Simulation summary

The (001) surface plane of Ge2Si3 (C2/c) (12.4 Å film with H-terminated surfaces) was studied in hybrid DFT (HSE06), where its E_vac − E_VBM equals 5.0 eV. A v_{Y}^0 center in YGaF6 (Fm-3m) (relative to the pure elements, supercell of 32 atoms) was studied in hybrid DFT (HSE06) (remark: doubtful: it includes the strain energy of another functional's geometry), where its energy of formation equals 24.4 eV. Within hybrid DFT (HSE06), a v_{Mo}^0 center in TaMo2Si6 (C222) (36-atom supercell) is found to have an average DOS within approximately ±0.4 eV of the Fermi level of 0.242 states/eV per atom. Within PET-OMAD-S (machine-learned potential), YPd5Sn (P4/mmm) is found to have a C44 of 63.44 GPa and a Hill-averaged Poisson ratio of 0.341. Within DFT-LDA, triiron silicide (Fm-3m) is found to have an average DOS within approximately ±0.4 eV of the Fermi level of 0.972 states/eV per atom, a spin polarization near EF of 20.03 % and a maximum atom-resolved spin moment of 2.369 μB. Measurements on Fe3Si (Fm-3m) find an ordered moment of 1.35 μB (DO3 ordered, for Fe, polarized neutron diffraction). Within rev-vdW-DF2, NbV2C2 (R-3m) is found to have an average DOS within approximately ±0.4 eV of the Fermi level of 0.553 states/eV per atom. Al substituting for Au in TiAu4 (I4/m) (25% Al) was studied in LAK (remark: doubtful: the average over energy may be far from the value at the Fermi level itself, and can even change the other way), where its average DOS within approximately ±0.4 eV of the Fermi level equals 0.523 states/eV per atom. Within DFT (PBEsol), Co substituting for Ag in Ag2MnSnS4 (I-42m) (1 in 8) is found to have a ΔE_sub of 0.6 eV. Within DFT (r2SCAN), the (100) surface plane of Rb2PdH4 (P4_2/mnm) (film 5.8 angstroms in thickness) is found to have a computed electronic band gap of 3.4 eV. A N_{P}^0 center in Ga2Al2N3P (R3m) (32-atom supercell) was studied in DFT-LDA, where its average DOS within approximately ±0.4 eV of the Fermi level equals 0.060 states/eV per atom. Within DFT (PBEsol), the (100) surface of LiFeN (Pmn21) (7.1 Å film) is found to have a computed electronic band gap of 0.0 eV. A Ba_{La} center (next to 4 Pd and 8 Si) in La2PdSi3 (Fmmm) (sublattice concentration 1/8) was studied in r²SCAN+SOC (remark: doubtful: it includes the strain energy of another functional's geometry), where its ΔE_sub equals 1.2 eV.